Simulation summary

Task: estimate the r2SCAN meta-GGA result for fluorite-type NiSi₂.
Answer: D(E) averaged from about 0.2 eV below to about 0.2 eV above EF 0.274 states/eV per atom, Fermi velocity averaged over the Fermi surface 6.650 10⁵ m/s, isotropically averaged Drude plasma energy 5.349 eV and product of resistivity and electron mean free path, averaged over directions 13.87 10⁻¹⁶ Ω m²
As measured, it has a plasma energy of 4.6 eV.

Q: What does r2SCAN meta-GGA give for cotunnite HfO₂ in Pnma, No. 62 ((001) biaxial strain, ε = +2.4%) (remark: without LO-TO splitting)?
A: The highest-frequency Γ mode without LO–TO splitting is 697 cm⁻¹.
When unstrained HfO2 (monoclinic, P21/c) is measured, the highest zone-centre phonon is 774 cm⁻¹ (highest Raman-active mode, Raman spectroscopy).

Q: What does GGA-PBEsol give for ZrHf₃N in Pm3̄m, No. 221?
A: The volume is 17.8 Å³/atom.

Task: estimate the r2SCAN meta-GGA result for ScRhNiLi in F-43m.
Answer: calculated band gap 0.00 eV

Task: estimate the HSE06 hybrid DFT result for InGa2P2Bi in Cm (remark: doubtful: it includes the strain energy of another functional's geometry).
Answer: ΔEf -0.25 eV per atom

Q: What does HSE12s give for AgAuSc in I4mm, No. 107 (+2% axial strain in the [110] direction)?
A: The calculated band gap is 0.00 eV.

Task: estimate the PBEsol+SOC result for Cu₈NiCo₃ in P3̄m1, No. 164.
Answer: total magnetic moment per atom 0.39 Bohr magnetons per atom

Task: estimate the HISS result for CrV₃Zr₄Ge₄ in C2/m, No. 12 (at 5 GPa).
Answer: D(E) averaged from about 0.4 eV below to about 0.4 eV above EF 0.288 states/eV per atom

Task: estimate the GGA-PBEsol result for Ca3AlN3 in P4/mmm.
Answer: D(E) averaged from about 0.2 eV below to about 0.2 eV above EF 0.373 states/eV per atom

Q: What does HSE06 hybrid DFT give for Pd₂Si₃ in P6₃/mmc, No. 194?
A: The volume is 15.6 Å³/atom.

Q: What does PET-OMat-S (machine-learned potential) give for AlTaNb in Imma, No. 74 (constrained to the NbWAl lattice) (remark: without LO-TO splitting)?
A: The highest-frequency Γ mode without LO–TO splitting is 514 cm⁻¹.

Q: What does GGA-PBEsol give for ZnRb₂O₂ in I4/mmm, No. 139?
A: The static dielectric constant ε0 is 7.0.

Q: What does GGA-PBEsol give for Sc₃S₂ in R3̄m, No. 166 (+1.2% axial strain in the [0001] direction)?
A: The calculated band gap is 0.00 eV.

Task: estimate the r2SCAN meta-GGA result for Ni₂KSe₂ in I4/mmm, No. 139 (at 12 GPa).
Answer: electron-phonon resistivity at 300 K 99.0 uOhm cm
When Ni2KSe2 (I4/mmm) at ambient pressure is measured, the resistivity is 350 μΩ cm (polycrystal, 295 K).

Task: estimate the r2SCAN meta-GGA result for Y2NiAg in Amm2 (remark: without LO-TO splitting).
Answer: highest-frequency Γ mode without LO–TO splitting 184 cm⁻¹

Q: What does r2SCAN meta-GGA give for Al₃Ni₂Ti in P4/mmm, No. 123 (constrained to the CoNi₂Al₃ lattice)?
A: The D(E) averaged from about 0.2 eV below to about 0.2 eV above EF is 0.422 states/eV per atom.